| Crystal | Space group | Case | Theory | Remark | Result | lab value |
|---|---|---|---|---|---|---|
| Nd3AuO | No. 63 | - | r²SCAN | without scattering by electrons; metallic, and in good metals electrons carry most of the heat; the lattice part leaves out scattering by electrons, so may be too high | r2SCAN phonon thermal conductivity in the a direction at 300 K from Boltzmann transport theory 2.43 W/m·K; b-axis κ_l at T = 300 K obtained by solving the BTE with the r²SCAN functional 1.25 W/m·K; c-axis κ_lat at 300 K from first-principles Boltzmann transport (r²SCAN) 1.57 W/m·K; κ_L (avg., isotopically pure, 300 K, r2SCAN-BTE) 1.76 W/m·K; lattice thermal conductivity along the most conductive direction at 300 K (BTE, r2SCAN) 2.43 W/m·K | - |
| Sr5Nb4O15 | No. 164 | - | r²SCAN | - | volume per atom 13.3 Å3/atom | Sr5Nb4O15 (P-3c1): volume 13.30 Å³/atom (293 K, diffraction) |
| PbPdBr6 | C2/c | (10-1) surface | r²SCAN | - | surface formation energy 0.16 J/m2 | - |
| Lu2O2S(01-11) | No. 164 | - | r²SCAN | - | ionization energy 5.49 eV | - |